First-principles data

Compound; Symmetry; experimental value; Method; ⟨mh*⟩ [mₑ]
2H ε-gallium monoselenide; -; hole mass 1.1 m_e (epsilon (AB stacking), in the basal plane, 85 K, ARPES); r2SCAN, averaged at 300 K, over all directions; 0.34
beryllium silicon nitride; P2_12_12_1; -; r2SCAN, averaged at 300 K, over all directions; 2.09
MgZnO2; Pmmn; -; r2SCAN, averaged at 300 K, over all directions; 1.51
Ag31Pb2Cu16O4(PO4)15; P1; -; r2SCAN, without spin-orbit coupling, averaged at 300 K, over all directions; 11.93
Ag8Cs2Na2O20Rb3V5; I222; -; r2SCAN+rVV10, without spin-orbit coupling, averaged at 300 K, over all directions; 2.19
BaCa2O3; P-3m1; -; r2SCAN, averaged at 300 K, over all directions; 1.61
Li2S2Zn; P4_2/nmc; -; r2SCAN, averaged at 300 K, over all directions; 1.12
Ba2F6Hf2K2MgO5; P4/nmm; -; r2SCAN+rVV10, without spin-orbit coupling, averaged at 300 K, over all directions; 1.72
F6SnSr; R-3; -; r2SCAN, averaged at 300 K, over all directions; 23.78
orthorhombic lithium selenogallate; -; -; r2SCAN+rVV10, without spin-orbit coupling, averaged at 300 K, over all directions; 0.88
Ag8Na2O20Rb5V5; I-4; -; r2SCAN+rVV10, without spin-orbit coupling, averaged at 300 K, over all directions; 1.72
I3InV; P6_3/mmc; -; r2SCAN+rVV10, without spin-orbit coupling, averaged at 300 K, over all directions; 4.45